Computed values

AM05 predicts that Ag3Pd3Sn2 in No. 6 has a theoretical Eg of 0.00 eV.

PBEsol predicts that Al4P3As in No. 38 (-1.2% uniaxial strain along [010]) has a lowest zone-centre optic mode frequency (negative when imaginary) of 79.41 1/cm, an average high-frequency dielectric constant of 8.578 and a long-wavelength index of refraction (isotropic average) of 2.929.

PET-OMAD-S (machine-learned potential) gives Tl in P63/mmc (-0.5% biaxial strain in the (0001) plane) (remark: without LO-TO splitting) a highest Γ-point phonon frequency of 80 1/cm.

EAM (force field) gives Pt4CuAl10 in No. 139 (+1.2% uniaxial strain along [110]) an E(ε) − E(0) of 0.241 meV atom⁻¹ and a σ (uniaxial, tension positive) of 0.336 GPa.

PBE predicts that NaLiSb2F12 in No. 166 (+1.6% biaxial strain in the (10-10) plane, other dimensions held) has an E(ε) − E(0) of 0.484 meV atom⁻¹ and an avg. in-plane stress (+ = tension) of 0.826 GPa.

GLLB-SC gives rutile-type zirconium(IV) oxide a theoretical Eg of 6.75 eV. As measured, ZrO2 (P21/c) has a band gap of 5.5 eV.

PBE gives a sheet of aluminium antimonide (AlSb) (+1.5% uniaxial strain in its plane, at right angles to a shortest lattice vector) a theoretical Eg of 0.00 eV.

PBEsol predicts that Cu2InGaO4 in No. 164 (+2% uniaxial strain along [0001]) has a theoretical direct gap Eg,dir of 0.864 eV.

PBEsol predicts that SrCdZnAs2 in P3m1 (+3% biaxial strain in the (0001) plane, other dimensions held) has an E(ε) − E(0) of 16.79 meV atom⁻¹ and an avg. in-plane stress (+ = tension) of 3.493 GPa.

HSE06 gives InGaAs2 in No. 156 (on the lattice of InGaP2) a theoretical direct gap Eg,dir of 0.871 eV. In experiments on unstrained Ga0.5In0.5As (alloy, F-43m), the band gap is 0.81 eV.

PBE predicts that InGaAsP in No. 25 has an average volume per atom of 25.5 Å³/atom.

PBE gives InSe in I4/mcm (on the lattice of InTe) a lowest zone-centre optic mode frequency (negative when imaginary) of -39.11 1/cm.